Simulation summary

r²SCAN run on B1 strontia finished: heat of formation = -3.01 eV per atom; vs experiment: formation enthalpy = -592 kJ/mol (298 K, Kubaschewski thermochemical tables)
PBEsol run on W2Au3Zn (P4/mmm, No. 123) (remark: without LO-TO splitting) finished: highest-frequency Γ mode without LO–TO splitting = 172 cm^-1
r²SCAN-L run on Mg6Se5O (P31m, No. 157) finished: cell volume per atom = 22.8 Å³ per atom
PET-OMat-S (machine-learned potential) run on NaInTe2 (P-3m1, No. 164) (remark: without LO-TO splitting) finished: highest-frequency Γ mode without LO–TO splitting = 163 cm^-1
PBEsol run on indium(III) phosphide (InP) (P42/mnm, No. 136) finished: max. Γ phonon freq. (computed cell) = 342.1 cm^-1
HSE06 run on Fe4HfSi3 (P4/mmm) finished: Voigt–Reuss–Hill shear modulus = 158.7 GPa, Young's modulus (Voigt–Reuss–Hill average) = 395.6 GPa, elastic stiffness c11 = 468.3 GPa, elastic stiffness c12 = 166.1 GPa, elastic stiffness c13 = 142.5 GPa, elastic stiffness c33 = 500.0 GPa
MACE-MPA-0 (machine-learned potential) run on LaGa2Sb (P4/mmm, No. 123) finished: elastic stiffness c44 = 31.60 GPa, ν_VRH = 0.312, polycrystalline longitudinal sound velocity = 3.587 km s⁻¹, transverse acoustic velocity v_T in polycrystalline form = 1.876 km s⁻¹, Θ_D (elastic) = 214.6 K
r²SCAN+rVV10 run on CuSe (C2/m) finished: cell volume per atom = 17.5 Å³ per atom; vs experiment: CuSe (P63/mmc): volume = 19.31 Å³/atom (diffraction)